Computed values

Calculations on the Ta-Au compound TaAu5 (space group No. 12) with r²SCAN yield a unit-cell edge length a of 12.31 angstrom, a b-axis lattice constant of 2.875 angstrom, a c-axis length of 6.181 angstrom, a density of 18.31 g/cc, a mean nearest-neighbor separation of 2.842 angstrom and a lattice angle β of the conventional cell of 104.9 deg. Calculations on the Ba-Cu-Ga compound BaCuGa3 (space group No. 107) with HSE06 yield a theoretical band gap E_g of 0.0 eV. With r²SCAN-L, we obtain for the Hf-Pd compound Hf2Pd (space group No. 139) a volume of 19 Å³/atom. Experimentally, it has a volume of 19.48 Å³/atom (diffraction). Calculations on Cu3Au-type Pt3In (+0.75% [111] uniaxial strain) with SCAN+rVV10 yield a volume of 16 Å³/atom. Experimentally, unstrained Pt3In (Pm-3m) has a volume of 15.86 Å³/atom (diffraction). With GGA-PBEsol, we obtain for strontium gold silicide (SrAu2Si2) (space group No. 139) (using the SrCu2Si2 cell parameters) a ρ × λ parallel to the c axis of 11.59 10⁻¹⁶ Ω m². With r²SCAN, we obtain for TiRuGa (space group Imma) a density of 8.024 g/cc, a mean nearest-neighbor separation of 2.586 angstrom, a unit-cell edge length a of 5.018 angstrom, a b-axis lattice constant of 5.323 angstrom, a c-axis length of 6.777 angstrom and an average Ti-site bond length (16 nearest neighbors) of 2.994 angstrom. With r²SCAN, we obtain for zinc antimonide (ZnSb2) (space group No. 98) a volume of 28 Å³/atom. With optB88-vdW, we obtain for nickel aluminum germanide (NiAlGe) (space group No. 216) a formation energy from the elements of -0.4 eV/atom.